First-principles data

Calculations on GaN (gallium mononitride) (under biaxial strain of -0.75% in the (0001) plane) with DFT-PBE yield an average volume per atom of 11.7 A^3/atom. As measured, unstrained GaN (P63mc) has a volume of 11.52 Å³/atom (diffraction).